Formula	Space group	System	Method	Remark	Result	experiment
CGe2Si5	#25	-	MACE-MPA-0 (machine-learned potential)	-	volume 18.1 Å³ per atom	-
BaF6Th	#225	-	optB86b-vdW	doubtful: it includes the strain energy of another functional's geometry	energy of formation -4.07 eV per atom	-
B2GeMgO6	#148	+4.5% biaxial strain in the (11-20) plane	MACE-MPA-0 (machine-learned potential)	-	energy relative to the unstrained cell 32.81 meV/atom; mean in-plane stress, positive in tension 11.39 GPa	-
Pd5Zn	#65	-	DFT (LDA)	-	energy of formation -0.23 eV per atom	-
Pb3S4Sn	#166	-	DFT-HSE06	-	calculated smallest direct gap 0.531 eV	-
MgPd2Sn	Fm-3m	-	DFT-PBEsol	-	lowest optical phonon at the zone centre (negative if imaginary) 99.68 cm⁻¹	-
M'-gadolinium tantalate	-	-2% biaxial strain in the (001) plane	DFT-PBEsol	-	lattice constant a 5.046 Å; lattice constant b 5.364 Å; lattice constant c 5.407 Å; density 9.187 g/cm³; mean distance to the nearest neighbour 1.974 Å; shortest distance from Gd to its first shell of neighbours 2.317 Å	GdTaO4 (P2/c): a = 5.17 Å (on the paper's own axes)
Al3Fe2Ga	#5	-	SevenNet-0 (machine-learned potential)	-	volume 13.0 Å³ per atom	-
SiP (silicon phosphide)	#164	-	rVV10	without LO-TO splitting	top optical phonon 534 cm⁻¹	SiP (Cmc21): highest zone-centre phonon 554 cm⁻¹ (polarised Raman)
CGe3Si2	#156	+1.6% biaxial strain in the (11-20) plane	DFT-PBEsol	-	calculated band gap 0.00 eV	-
Mo3TaW	#107	-	EAM (force field)	-	shear modulus (Hill average) 114.4 GPa; Young's modulus (Hill average) 299.9 GPa; elastic constant C11 414.6 GPa; elastic constant C12 188.8 GPa; elastic constant C13 188.5 GPa; elastic constant C33 416.5 GPa	-
MgMn3SeSTe2	Pm	-	HSEsol	not the ground state	largest spin moment on one atom 4.530 μB	-